First-principles data

According to vdW-DF2, LaZrCo2Si2 (space group P-3m1) (-3% equibiaxial strain in (0001)) has a V/N of 18 Å^3/atom.
At the r²SCAN+rVV10 level, SnSb2Te4 (space group R-3m) (-0.5% uniaxial strain along [1-100]) shows a V/N of 33 Å^3/atom. Measurements on unstrained SnSb2Te4 (R-3m) find a volume of 31.94 Å³/atom (diffraction).
According to PET-OMat-S (machine-learned potential), NaSbSe2 (space group R-3m) (+0.75% equibiaxial strain in (11-20)) has a V/N of 27 Å^3/atom.
At the LAK level, Mg2Si (space group Fm-3m) (+1% equibiaxial strain in (111)) shows a V/N of 21 Å^3/atom. Experiment gives unstrained Mg2Si (Fm-3m) a volume of 21.22 Å³/atom (diffraction).
At the GGA-PBEsol level, AsTe2 (space group P-3m1) shows a V/N of 27 Å^3/atom.
According to PET-OMat-S (machine-learned potential), L12 Ni3Al (under uniaxial strain of +1% in the [001] direction) has a V/N of 11 Å^3/atom.
At the r²SCAN level, Ta4GaC2P (space group P-6m2) shows a V/N of 14 Å^3/atom.
According to SG4, CdHgSSe (space group Pmm2) has a V/N of 27 Å^3/atom.
At the HSE06 level, SrRhGa (space group P4/nmm) (+1.5% equibiaxial strain in (001)) shows a V/N of 25 Å^3/atom.
At the r²SCAN level, SrO (space group P63mc) shows a V/N of 22 Å^3/atom. In the lab, SrO (Fm-3m) shows a volume of 17.01 Å³/atom (diffraction).
At the r²SCAN level, BaSr2ZrAl2O9 (space group P-3m1) (-1% equibiaxial strain in (0001)) shows a V/N of 12 Å^3/atom.
At the r²SCAN level, BeCdSi2P4 (space group I-4) shows a V/N of 19 Å^3/atom.